We ran GGA-PBE on SnO₂ (P3₂21, no. 154) and found that its computed direct gap Eg,dir is 1.885 eV. In the lab, SnO2 (P42/mnm) shows a band gap of 3.6 eV (300 K, optical). We ran DFT-LDA on an ultrathin sheet of Sb₂Se₂Te (biaxial in-plane strain ε = +1.5%) (remark: without LO-TO splitting) and found that its highest optical phonon frequency at Γ is 194 cm-1. We ran rev-vdW-DF2 on GaB₃N₄ (Imm2, no. 44) (external pressure of 3 GPa) and found that its volume per atom is 9.7 Å³/atom. We ran HSE06 hybrid DFT on CdZn₃S₄ (P3m1, no. 156) and found that its computed direct gap Eg,dir is 2.841 eV. Measurements on Cd0.25Zn0.75S (alloy, P63mc) find a band gap of 3.2 eV (film, optical absorption). We ran GGA-PBEsol on ZrSiC₂ (P6₃mc, no. 186) and found that its electron effective mass m* is 0.21 m_0. We ran r2SCAN meta-GGA on Nb4VSe8 (P63/mmc) and found that its D(E) averaged from about 0.4 eV below to about 0.4 eV above EF is 0.354 states/eV per atom, its spin polarization near the Fermi level is 16.39 % and its maximum local spin moment is 1.904 μB. We ran GGA-PBEsol on ScCu2PS2 (I4/mmm) and found that its D(E) averaged from about 0.2 eV below to about 0.2 eV above EF is 0.734 states/eV per atom. When Ta₂O₅ (Cmmm, no. 65) (shear strain of +3% between the [010] and [100] directions) is calculated with GGA-PBE, the mh* (harmonic average over directions) is 1.956 m_0. When Ag2Tl3MnF9 (Pmc21) is calculated with r2SCAN meta-GGA, the total magnetic moment per atom is 0.20 μ_B/atom. When rock-salt InSe (Fm-3m) is calculated with LDA (VWN), the D(E) averaged from about 0.2 eV below to about 0.2 eV above EF is 0.491 states/eV per atom and the avg. Fermi velocity vF is 8.632 10⁵ m/s. We ran r2SCAN meta-GGA on Pb2ZrHfO6 (Pmm2) and found that its volume per atom is 14.4 Å³/atom. When Zn₄SSe₂Te (P3m1, no. 156) is calculated with Stillinger-Weber (force field), the wavenumber of the lowest-lying optical phonon at the Brillouin zone centre (negative if imaginary) is 51.88 cm-1. When Cr₃Mn₃Ge₂ (P6̄m2, no. 187) is calculated with GGA-PBE, the mass density is 7.962 g cm⁻³, the average nearest-neighbor distance is 2.501 Å, the unit cell dimension a is 5.160 Å, the c lattice constant is 4.216 Å and the average distance from the Mn site to its 12 nearest neighbors is 2.574 Å. When AlGa₃N₂Sb₂ (Cm, no. 8) (external pressure of 4.5 GPa) is calculated with SevenNet-l3i5 (machine-learned potential), the volume per atom is 16.2 Å³/atom. When YSc₂In₂N₅ (R3m, no. 160) (ordered R3m structure with 12% unlike-atom pairs) is calculated with DFT-LDA (remark: doubtful: it includes the strain energy of another functional's geometry), the energy relative to the R3̄m ordering with 0% unlike pairs is 5.291 meV/atom. When Tb2Co3Si5 (C2/c) is calculated with GGA-PBE, the volume per atom is 14.9 Å³/atom. Measurements on it find a volume of 14.81 Å³/atom (diffraction).